Computed values

Cs2CdI4 (Cmc21) | HSE | calculated band gap: 4.0 eV
monoclinic thallium indium bromide (Tl₃InBr₆) (P2₁/c) | r2SCAN+rVV10 | calculated band gap: 2.4 eV
triclinic calcium zirconium oxide (Ca₂Zr₅O₁₂) (P1) | GGA-PBE | calculated band gap: 4.1 eV
monoclinic lithium vanadium molybdenum oxide (LiVMoO₆) (Cm) | HSE | calculated band gap: 4.2 eV
monoclinic ZnB₂O₄ (P2₁/c) | r²SCAN | calculated band gap: 4.8 eV
K3Cr4F12 (P2/c) | r2SCAN+U+rVV10 | calculated band gap: 0.7 eV
rhombohedral lithium lutetium telluride (LiLuTe₂) (R3̄m) | HSE | calculated band gap: 1.7 eV
monoclinic titanium tantalum nitride (Ti₃Ta₂N₆) (C2/m) | GGA-PBEsol | calculated band gap: 0.0 eV
NbTe2Br2 (C2/m) | HSE | calculated band gap: 0.7 eV
rhombohedral Li₅MgSnBi intermetallic (R3m) | GGA-PBE | calculated band gap: 0.0 eV
orthorhombic cesium actinium copper selenide (CsAc₂CuSe₄) (Cmcm) | r2SCAN+rVV10 | calculated band gap: 1.3 eV
monoclinic francium lutetium bismuth selenide (FrLu₂BiSe₆) (Cm) | HSE06+D3 | calculated band gap: 1.9 eV
monoclinic lithium tantalum oxide (Li₃TaO₄) (C2/m) | r²SCAN | calculated band gap: 3.2 eV; vs observed: Li3TaO4 (alloy, Fm-3m): band gap = 4.65 eV
trigonal Mg₄Sb₂O₉ (P3̄c1) | HSE | calculated band gap: 4.8 eV
rhombohedral Y₂Cu₆Zn₁₁ intermetallic (R3̄m) | r²SCAN | calculated band gap: 0.0 eV
cubic Y₂SbAs (Fd3̄m) | r2SCAN+rVV10 | calculated band gap: 0.0 eV